DFT results

r2SCAN gives Sc₄CaSi₃O₁₃ (#173) a volume of 11.1 Å³/atom.

r2SCAN+rVV10 gives In₃Tm₁₀Sb₃ (#189) a density of 9.42 g/cm³, an energy above competing phases of -28 meV/atom and a states at Fermi level of 0.46 per eV per atom.

HSE06 gives SnMg₂Se₄ (#62) a calculated band gap of 2.36 eV.

r2SCAN predicts that Ga₃ZnLa (#107) has a density of 6.92 g/cm³, an energy above competing phases of -8 meV/atom, a cohesive energy of 3.37 eV/atom and a states at Fermi level of 0.24 per eV per atom.

r2SCAN+rVV10 gives ordered TiSe₁.₅S₁.₅ (#6) a calculated least direct gap of 0.15 eV.

isotropic Eliashberg theory in r2SCAN predicts that Zr₂CN (#166) has a superconducting temperature by isotropic Eliashberg theory in r2SCAN, with any correction for spin-orbit coupling of 2.4 K.

r2SCAN+rVV10 predicts that the (101̄1) face of InPF₆ (#148) has a surface energy of 0.22 J/m2.

the Bethe-Salpeter equation for an X-ray absorption spectrum (on r2SCAN's bands) gives InCdAsS (#160) a cross-section at the first peak of the S K edge by the Bethe-Salpeter equation of 0.30 Mb.

r2SCAN+rVV10 predicts that SrSCl (Immm) has a formation energy of -2.28 eV/atom.

r2SCAN+rVV10 gives ZnTe (temperature: 300) a lattice thermal conductivity in its best direction at 300 K by the Boltzmann equation in r2SCAN of 20.58 W/(m K), a mean lattice thermal conductivity with one isotope of each element at 300 K by the Boltzmann equation in r2SCAN of 21.53 W/(m K), a share of the heat-carrying phonons' scattering that is by four-phonon collisions at 300 K by the Boltzmann equation in r2SCAN of 26.5 %, a free path beyond which half of the heat is carried at 300 K by the Boltzmann equation in r2SCAN of 446.8 nm, a lattice thermal conductivity along a at 300 K by the Boltzmann equation in r2SCAN of 20.58 W/(m K) and a lattice thermal conductivity along b at 300 K by the Boltzmann equation in r2SCAN of 20.58 W/(m K). In experiments on it, the thermal conductivity is 18 W/(m K) (300 K).

r2SCAN+rVV10 predicts that Zn₂CaTe₃ (#9) has a bulk modulus of 36 GPa.

r2SCAN+rVV10 gives ZnCd₂Te₂Se (#36) a lattice thermal conductivity in its best direction at 300 K by the Boltzmann equation in r2SCAN of 3.76 W/(m K).

r2SCAN predicts that the (0 0 1) face of HgAg₂SiS₄ (#121) has an ionization energy of 5.19 eV.

r2SCAN gives LaB₂C₂ (#127) a bulk modulus of 169 GPa.

GW (G₀W₀@r2SCAN) predicts that InMg₂SbN₄ (#31) (start: r²SCAN) has a calculated band gap of 2.52 eV.

r2SCAN+rVV10 predicts that the (0 0 1) face of Na₅AsSe₄Br₂ (#38) has a surface energy of 0.32 J/m2.

r2SCAN predicts that InPt₂Ca₂ (#15) has a net magnetic moment of 0.00 μB/atom.

HSE06 predicts that orthorhombic ScLaO₃ has a calculated least direct gap of 5.85 eV. In the lab, it shows a band gap of 6.0 eV (onset of optical conductivity).

Boltzmann equation in PET-MAD, on a structure that the potential relaxed and DFT didn't predicts that HfRb₂Si₃O₉ (#176) (temperature: 300) has a mean lattice thermal conductivity at 300 K by the Boltzmann equation in a learned potential of 0.96 W/(m K), a lattice thermal conductivity in its best direction at 300 K by the Boltzmann equation in a learned potential of 1.07 W/(m K), a lattice thermal conductivity in its worst direction at 300 K by the Boltzmann equation in a learned potential of 0.91 W/(m K), a ratio of the best direction's lattice thermal conductivity to the worst's at 300 K by the Boltzmann equation in a learned potential of 1.18, a mean lattice thermal conductivity with one isotope of each element at 300 K by the Boltzmann equation in a learned potential of 1.00 W/(m K) and a mean width of the phonons, as a share of their frequency, at 300 K by the Boltzmann equation in a learned potential of 5.09 %.

r2SCAN+U predicts that NiZn₂SeO₆ (#146) has a bulk modulus of 152 GPa.

r2SCAN+U+rVV10 predicts that HfFeCl₆ (#163) has a volume of 24.8 Å³/atom. Experimentally, it has a volume of 25.10 Å³/atom (diffraction).

r2SCAN predicts that Zn3AlRhO6 (R3m) has a calculated band gap of 1.36 eV.

r2SCAN+rVV10 predicts that CoTaTi₂ (#225) has a largest atomic moment of 1.39 μB, a magnetisation of 0.35 T, a size of the spin polarisation at Fermi level of 39 % and a lead of parallel spins over the best other order of 36 meV per magnetic atom.

HSE06 predicts that pseudowollastonite (CaSiO3) (C2/c) has a calculated least direct gap of 6.57 eV.